First-principles data

formula  space group  case  theory  volume [Å³/atom]  experiment
ZrCs2Br5I  I4mm  -  rev-vdW-DF2  37.5  -
Ta2Nb7  C2/m  -1% biaxial strain in the (100) plane  r2SCAN  17.9  -
ordered Sn0.25Si0.25Ge0.5  R3m  +3% (0001) biaxial strain  PBEsol  25.9  -
BiSbV2O8  P2  -  PBEsol  15.7  -
Zn3SnMgO5  Imm2  -  LDA  12.5  -
NbAlBa2O6  Fm-3m  -  PET-MAD-S 1.6 (machine-learned potential)  12.7  -
Al2PSb  Pmc21  at 2 GPa  PET-MAD-S 1.6 (machine-learned potential)  24.0  -
ordered Hg0.5Zn0.5S  Pna21  +2% (001) biaxial strain  optB88-vdW  24.0  -
cubic perovskite TaRbO3  -  -  PET-OMAD-S (machine-learned potential)  13.0  TaRbO3 (C2/m): volume = 16.53 Å³/atom (diffraction)
Ga5InAs6  P31m  -1.5% uniaxial strain parallel to [11-20]  r2SCAN  23.4  -
TiCoAgCu  P4mm  -  PBEsol  13.5  -
ordered GaP0.2As0.2Sb0.6  R3m  -  PBEsol  25.6  -
ordered Mg0.5Zn0.25Cd0.25Se  Cm  -  PET-OMat-S (machine-learned potential)  26.8  -
PtSnZrTe6  Cm  -  optPBE-vdW  31.0  -
YClI2  C2/m  -  LDA  37.0  -
Cs2TeI6  Fm-3m  -  r2SCAN  46.8  -
MgP2  Pna21  -  PET-OMat-S+D3(BJ) (machine-learned potential)  22.5  -
CaCu2AgZn2  P-3m1  -  r²SCAN+rVV10  17.0  -
rock-salt GaTe  Fm-3m  -  r2SCAN  25.1  GaTe (C2/m): volume = 29.94 Å³/atom (diffraction)
AlIn5P6  P-4m2  -  PET-OMat-S (machine-learned potential)  25.4  -
Al2ZnNi3  P4/mmm  -  LDA  11.3  -
W2NiAl3  R-3m  -4.5% uniaxial strain along [0001]  CHGNet 0.3.0 (machine-learned potential)  14.0  -
Lu3MgO  Pm-3m  +2% (111) biaxial strain  SCAN+rVV10  20.7  -
InZnLaCa  Imm2  -  r2SCAN  27.9  -
Mo7Ti  P4/mmm  -1% (001) biaxial strain  N12  15.2  -
Z-phase TaCrN  P4/nmm  -  AM05  10.8  -
GaMoNbSc  P4mm  +0.5% (110) biaxial strain  r²SCAN+rVV10  17.6  -
V2ScYO8  I-4m2  -  r2SCAN  12.6  -
SnInNi  Ima2  -  r²SCAN+rVV10  18.1  -
ordered Ge0.5Si0.5O2  Cmmm  -0.8% (010) biaxial strain  MACE-MPA-0 (machine-learned potential)  8.7  -
SrClBr  R-3m  -  PBEsol  30.0  -
ZrNi6Al  P4/mmm  at 4 GPa  AM05  11.5  -